NbWO$_4$ (space group No. 65), +3.6% (001) biaxial strain by GGA-PBEsol -> average volume per atom 11.9 Å³/atom
In$_4$Ga$_3$AlN$_8$ (space group No. 81), +3% (001) biaxial strain by MACE-MPA-0 (machine-learned potential) -> strain energy per atom 10.62 meV per atom, average in-plane stress (tensile positive) 4.134 GPa
ScAgSe$_2$ (space group No. 19) by GGA-PBEsol -> effective mass of electrons 0.86 m₀
CeAl$_4$ (space group No. 139) by rev-vdW-DF2+U -> net magnetic moment μ 0.14 μ_B/atom
GeBi$_2$Se$_2$Te$_2$ (space group No. 119), at p = 4 GPa by GGA-PBE -> calculated energy band gap 0.00 eV
FeZnSSe (space group Cm), +0.8% biaxial strain in the (001) plane by GGA-PBE -> lattice parameter along the a axis 6.763 Å, b 3.958 Å, c 6.706 Å, calculated density 4.541 g/cc, average distance from each atom to its closest neighbor 2.361 Å, min. S–1NN distance 2.315 Å
Hf$_2$TiWN$_4$ (space group No. 10) by MACE-MPA-0 (machine-learned potential) -> average volume per atom 10.8 Å³/atom
MoNb2O8Ti (space group No. 8) by GGA-PBEsol (remark: not the ground state) -> average distance from the Mo site to its 6 nearest neighbors 2.029 Å
TiZrO4 (space group Cmmm) by PW91 -> calculated energy band gap 2.01 eV [lab value: TiZrO4 (alloy, Pbcn): band gap = 3.65 eV (diffuse reflectance at room temperature)]
Mo$_6$PbSe$_4$S$_4$ (space group No. 2) by GGA-PBEsol (remark: doubtful: the average over energy may be far from the value at the Fermi level itself, and can even change the other way) -> near-Fermi-level density of states (DOS, window half-width ≈ 0.4 eV) 0.464 states/eV per atom
MgZnSnO$_4$ (space group No. 74), +2.4% (001) biaxial strain by GGA-PBEsol -> strain energy per atom 5.309 meV per atom, average in-plane stress (tensile positive) 3.090 GPa
Mg$_2$ZnO$_3$ (space group No. 164), uniaxially strained by -0.5% along [0001] by PBEsol+D3(BJ) -> calculated energy band gap 3.27 eV
TaPtS$_4$, 2D slab, +1.5% equibiaxial in-plane strain by GGA-PBE -> average distance from each atom to its closest neighbor 2.445 Å, thickness between the outermost atoms 2.771 Å, min. S–1NN distance 2.441 Å, largest S–ligand distance in the first coordination shell 2.503 Å
ScNbC$_2$ (space group No. 51), lattice fixed to that of ScNbB$_2$ by r²SCAN -> average distance from each atom to its closest neighbor 2.142 Å, average distance from the C site to its 2 nearest neighbors 2.197 Å
Ru2CoPdSi8 (space group R3m), at 6 GPa by GGA-PBE -> near-Fermi-level density of states (DOS, window half-width ≈ 0.4 eV) 0.345 states/eV per atom
Al$_2$NP (space group No. 156), at p = 6 GPa by PET-OMAD-S (machine-learned potential) -> average volume per atom 14.2 Å³/atom